First-principles data

hybrid DFT (HSE06) gives a neutral Ni interstitial in Ba4NiO6 (R-3c) (44-atom cell) a calculated widest band gap in the vicinity of the Fermi level of 2.471 eV, a calculated HOMO-LUMO gap of 2.471 eV, a M_tot per cell of 4 μ_B and a maximum site-projected spin moment of 1.557 μ_B. TM gives antimony incorporated on the calcium sublattice (site 2 of 2) in Ca2ZrSnN4 (P2/m) (1 in 8) a calculated widest band gap in the vicinity of the Fermi level of 0.472 eV and a calculated HOMO-LUMO gap of 0.000 eV. optB86b-vdW gives KMg4Sb3 (P4/mmm) a calculated widest band gap in the vicinity of the Fermi level of 0.778 eV and a calculated HOMO-LUMO gap of 0.778 eV. DFT (r2SCAN) gives iridium incorporated on the zinc sublattice in ZnMoO4 (zinc molybdate) (P2/c) (1 in 4) a calculated widest band gap in the vicinity of the Fermi level of 1.018 eV and a calculated HOMO-LUMO gap of 0.000 eV. When ZnMoO4 (P2/c) is measured, the optical gap is 3.17 eV (at an unstated temperature, by optical absorption, on a powder of microcrystals).